DFT results

formula & symmetry & system & functional & remark & result & experiment \\
\hline
C1 Ga1 Nb3 & Cmcm, orthorhombic & - & DFT (r2SCAN) & - & volume per atom 14.9 Å^3/atom & - \\
In4 O9 Sc2 & P$\bar{3}$c1, trigonal & - & DFT (r2SCAN) & - & D$_{calc}$ 6.18 g cm⁻³; decomposition energy ΔE$_{d}$ (compound minus competing phases) 41 meV per atom; E$_{coh}$ 5.36 eV atom⁻¹ & - \\
O4 Sn1 Sr2 & Cmce, orthorhombic & - & DFT (r2SCAN) & - & total magnetic moment per atom 0.00 μ_B/atom & - \\
Ag2 S3 Si1 Te1 Zn1 & Cm, monoclinic & - & DFT (r2SCAN) & - & D$_{calc}$ 4.87 g cm⁻³; decomposition energy ΔE$_{d}$ (compound minus competing phases) 104 meV per atom; E$_{coh}$ 3.34 eV atom⁻¹ & - \\
O48 Ru15 Sb1 Y16 & P$\bar{1}$, triclinic & - & DFT (r2SCAN) & the magnetic order is undecided & maximum local moment m$_{max}$ 0.57 μ_B; net magnetization 0.16 T; unsigned degree of spin polarisation at E$_{F}$ 100 %; E(lowest non-FM order) − E(FM) 2 meV per magnetic atom & - \\
4H-Ge & - & substitutional N atom (NGe) & the study of a defect in HSE06 (with r2SCAN's lattice and size correction) & - & E$_{C}$ − E$_{D}$ (HSE06) 0.40 eV; defect acceptor charge transition level (CTL) relative to E$_{V}$ from the HSE06 hybrid functional 0.47 eV; min(E$_{T}$ − E$_{V}$, E$_{C}$ − E$_{T}$) for the deepest defect level in HSE06 0.17 eV & - \\
Ca1 Cu4 Ga2 & P4$_{2}$/mnm, tetragonal & - & RPBE & −0.14 eV on another face & RPBE adsorption energy of N -0.36 eV & - \\
(221) Mn3 Ni5 surface & Cmmm, orthorhombic & - & DFT (r2SCAN) & - & r2SCAN E$_{ads}$(CH$_{4}$, molecular) -0.07 eV & - \\
B3 V1 & C2/m, monoclinic & - & DFT (r2SCAN) & - & D$_{calc}$ 4.49 g cm⁻³; decomposition energy ΔE$_{d}$ (compound minus competing phases) 35 meV per atom; E$_{coh}$ 6.36 eV atom⁻¹; total DOS at the Fermi energy 0.18 per eV per atom & - \\
Ge1 Si3 Ti2 & C222$_{1}$, orthorhombic & - & DFT (PBEsol) & - & incompressibility 146 GPa & - \\
(001) Co2 Hf5 Sb2 surface & Cmcm, orthorhombic & no spin & DFT (r2SCAN) & - & work function φ 4.52 eV & - \\
NaTaSb2 & R-3m & - & r2SCAN+rVV10 & - & total magnetic moment per atom 0.00 μ_B/atom & - \\
Ru2 Si3 & Pbcn, orthorhombic & - & hybrid DFT (HSE06) & - & calculated smallest direct band-gap energy E$_{g}$,dir 1.09 eV & band gap 1.1 eV (300 K) \\
GeSiSe3 & C2/m & (001) surface & DD-RSH-CAM, as a correction to r2SCAN+rVV10 & - & EA (DD-RSH-CAM) 3.96 eV; DD-RSH-CAM ionization energy (IE) of the lowest-energy facet 5.55 eV & - \\
Co6 Mn5 Si1 & Immm, orthorhombic & - & DFT (r2SCAN) & - & maximum local moment m$_{max}$ 3.08 μ_B; net magnetization 1.81 T; unsigned degree of spin polarisation at E$_{F}$ 100 %; E(lowest non-FM order) − E(FM) 61 meV per magnetic atom & - \\
F6 Ga1 Ta1 & Fm$\bar{3}$m, cubic & - & DFT (r2SCAN) & - & volume per atom 23.2 Å^3/atom & - \\
S2 Zr5 & C2/c, monoclinic & - & r2SCAN+rVV10 & - & shear modulus 48 GPa; modulus of elasticity 128 GPa & - \\
(001) K2NiF4-type Ba$_{2}$ZrO$_{4}$ surface & - & - & r2SCAN+rVV10 & - & E$_{surf}$ 0.75 J/m2 & - \\
Ni2 Pr1 Pt3 & P6/mmm, hexagonal & - & DFT (r2SCAN) & - & incompressibility 175 GPa & - \\
hexagonal Mg$_{3}$BN$_{3}$ & - & - & PBE0 & - & formation energy from the elements -0.91 eV atom⁻¹ & - \\
Ga2 O7 Si2 & P2$_{1}$/c, monoclinic & - & DFT (r2SCAN) & - & total magnetic moment per atom 0.00 μ_B/atom & - \\
Ni3B & Pnma & - & DFT (r2SCAN) & - & volume per atom 9.2 Å^3/atom & volume 9.48 Å³/atom (293 K, diffraction) \\
C1 Hf1 Zr1 & Imma, orthorhombic & - & DFT (r2SCAN) & - & shear modulus 77 GPa; modulus of elasticity 196 GPa & - \\
Ag2 Cd1 Ge1 Se1 Te3 & Cm, monoclinic & - & DFT (r2SCAN) & - & optical dielectric constant calculated with r2SCAN 11.52 & - \\
(110) K2 Li1 Nb1 O4 surface & P2$_{1}$/c, monoclinic & - & DFT (r2SCAN) & - & E$_{surf}$ 0.32 J/m2 & - \\
K1 Se2 Tl3 & C2/m, monoclinic & - & r2SCAN+rVV10 & - & incompressibility 20 GPa & - \\
(11$\bar{2}$0) Bi1 Gd1 S3 surface & R3c, rhombohedral & - & band alignment (HSE06, as a correction to r2SCAN+rVV10) & a learned potential puts a cut that couldn't be used 0.19 J/m² lower & lowest carrier injection barrier from GaAs calculated with the HSE06 hybrid functional 0.37 eV; E$_{v}$(GaAs) − E$_{v}$ (HSE06, lowest-energy facet) 0.56 eV; conduction-band discontinuity with respect to GaAs (HSE06 hybrid functional, lowest-energy surface) 0.37 eV & - \\
(11$\bar{2}$6) 6H-perovskite Ba$_{3}$MgRu$_{2}$O$_{9}$ surface & - & - & DFT (r2SCAN) & - & E$_{surf}$ 1.20 J/m2 & - \\
(111) Nb5 Si3 surface & I4/mcm, tetragonal & - & DFT (r2SCAN) & - & work function φ 4.10 eV & - \\
Sr7PbTa16O48 & Cm & start: r²SCAN, carriers: holes & G0W0@r2SCAN & - & hole mass m$_{h}$ at the G_0W_0 level (min. over directions) 12.89 m0; assured hole density-of-states effective mass (G0W0) 9.33 m0; G0W0 Fermi surface complexity factor for holes 0.3; assured Fermi surface complexity factor for holes from G0W0 0.3 & - \\
C3 Ga1 Nb4 & P6$_{3}$/mmc, hexagonal & - & DFT (r2SCAN) & - & elongation of the equilibrium morphology 1.1; flatness of the equilibrium crystal shape 1; area fraction of the dominant facet family in the Wulff shape 36.7 %; average surface energy of the equilibrium crystal shape 2.37 J/m2; E$_{f}$ of a 5 nm nanoparticle -0.416 eV atom⁻¹; sphericity Ψ of the equilibrium particle shape 0.94 & - \\
Ag2BeSnS4 & I-42m & (213) surface & r2SCAN+rVV10 & may be polar & E$_{surf}$ 0.68 J/m2 & - \\